First-principles data

## CoNiSi (No. 62), at 15 GPa
DFT-r2SCAN results
cell length a: 4.802 Å
unit cell dimension b: 3.600 Å
unit-cell parameter c: 6.873 Å
crystallographic density Dx: 8.147 g/cc
mean nearest-neighbour (NN) spacing: 2.249 Å
minimum distance from Co to its nearest neighbors: 2.257 Å
experiment: CoNiSi (Pnma): a = 4.964 Å (powder, Guinier X-ray diffraction, on the paper's own axes)

## Co4Mg3Ge (No. 123), at 10 GPa
DFT-PBEsol results
cell length a: 2.854 Å
unit-cell parameter c: 11.72 Å
crystallographic density Dx: 6.630 g/cc
mean nearest-neighbour (NN) spacing: 2.463 Å
Mg-site bond distance averaged over the first neighbor shell: 2.647 Å